MgAl<sub>2</sub>CGe in #156 was studied in DFT (r2SCAN) (remark: doubtful: it includes the strain energy of another functional's geometry), where its formation energy equals 0.1 eV atom⁻¹.

NdLiOS in #129 was studied in MACE-MPA-0 (machine-learned potential), where its C44 equals 33.77 GPa, its Voigt-Reuss-Hill Poisson ratio ν<sub>VRH</sub> equals 0.263, its polycrystalline longitudinal sound velocity equals 5.236 km s⁻¹, its polycrystalline shear wave velocity equals 2.970 km s⁻¹ and its Debye temperature from elastic constants equals 383.0 K.

Within DFT (r2SCAN), CdSb in P4/mmm is found to have a density of 6.977 g cm⁻³, a mean nearest-neighbor separation of 2.935 Å, a unit-cell parameter a of 3.051 Å and a Cd-site bond length averaged over the 6 nearest neighbours of 3.012 Å. Experimentally, CdSb (Pbca) has a density of 6.92 g/cm³ (300 K).

In<sub>2</sub>PCl in #187 was studied in rev-vdW-DF2, where its calculated bandgap energy equals 0.7 eV.

Within DFT-LDA, Ge<sub>3</sub>C in #115 is found to have a cell volume per atom of 16 Å³ per atom.

zirconium tungsten carbide (ZrW<sub>3</sub>C<sub>2</sub>) in #194 was studied in DFT (PBE), where its DOS within ~0.4 eV of E<sub>F</sub> equals 0.702 states/eV per atom.

Within DFT-LDA, VPBr in #187 (remark: doubtful) is found to have a DOS within ~0.2 eV of E<sub>F</sub> of 0.627 states/eV per atom.

Within DFT (PBE), manganese iron ruthenium arsenide (Mn<sub>3</sub>Fe<sub>2</sub>RuAs<sub>3</sub>) in #38 (ε_[100] = +0.8%, uniaxial) is found to have a total magnetic moment per atom of 1.4 μB/atom.

SbBN2 in Pmma was studied in DFT-LDA, where its DOS within ~0.2 eV of E<sub>F</sub> equals 0.459 states/eV per atom.

SnSi3 in P-4m2 (on the lattice of GeSi3) was studied in DFT-LDA (remark: without LO-TO splitting), where its highest Γ-point phonon frequency equals 540 cm⁻¹.

VNbC2 in P-6m2 was studied in MACE-MPA-0 (machine-learned potential), where its cell volume per atom equals 11 Å³ per atom.

Within DFT (PBE), Si in Ia-3 (+1.5% biaxial strain in the (001) plane) is found to have a total energy per atom referenced to zero strain of 4.532 meV per atom and a mean biaxial stress (tension positive) of 2.675 GPa.

Within DFT (PBE), lanthanum niobium silicide (LaNbSi<sub>2</sub>) in #31 is found to have a N(E<sub>F</sub>) of 0.345 states/eV per atom.

Mg<sub>2</sub>SnGeO<sub>6</sub> in #146 (+2.25% [0001]/[11-20] shear strain) was studied in DFT (PBE), where its mean nearest-neighbor separation equals 1.974 Å, its shortest O–neighbor distance in the first coordination shell equals 1.893 Å and its longest O bond length in the first coordination shell equals 2.302 Å.

MgGa<sub>2</sub>N<sub>2</sub>F<sub>2</sub> in #216 was studied in SevenNet-0 (machine-learned potential) (remark: without LO-TO splitting), where its highest Γ-point phonon frequency equals 590 cm⁻¹.

Within DFT (PBEsol), HfSiC<sub>2</sub> in #8 (+2.25% [010]/[100] shear strain) is found to have a hole effective mass (harmonic mean over directions) of 1.633 m_0, a total energy per atom referenced to zero strain of 1.025 meV per atom and a shear component of the stress tensor of 1.142 GPa.

Within PET-OMAD-S (machine-learned potential), Al<sub>4</sub>PSb<sub>3</sub> in #8 is found to have a cell volume per atom of 27 Å³ per atom.

K<sub>2</sub>SrNiN<sub>6</sub>O<sub>12</sub> in #202 (pressure: 4.5 GPa) was studied in BLYP, where its largest atomic spin magnetic moment equals 1.349 μ_B.

Within HSE06@PBE, LiCl in P63mc (at 2 GPa) is found to have a calculated bandgap energy of 7.4 eV. Experiment gives LiCl (rock salt, Fm-3m) at ambient pressure a band gap of 9.4 eV (mostly low-temperature values).

Within SevenNet-l3i5 (machine-learned potential), LiDy4ReCd2 in R-3m is found to have a formation energy of -0.1 eV atom⁻¹.

lead oxide (PbO<sub>2</sub>) in #136 was studied in PW91, where its cell volume per atom equals 16 Å³ per atom. As measured, PbO2 (P42/mnm) has a volume of 13.87 Å³/atom (diffraction).

Within DFT (PBEsol), FeCu<sub>3</sub> intermetallic in #123 (biaxially strained by +1.2% in the (001) plane) is found to have a DOS within ~0.4 eV of E<sub>F</sub> of 1.052 states/eV per atom, a largest atomic spin magnetic moment of 2.698 μ_B, a total energy per atom referenced to zero strain of 1.867 meV per atom and a mean biaxial stress (tension positive) of 1.749 GPa.

nickel tin carbide (NiSnC) in #216 was studied in DFT (PBE) (remark: without LO-TO splitting), where its highest Γ-point phonon frequency equals 237 cm⁻¹.

thallium gallium phosphide (TlGa<sub>2</sub>P<sub>3</sub>) in #119 was studied in DFT-LDA, where its cell volume per atom equals 22 Å³ per atom.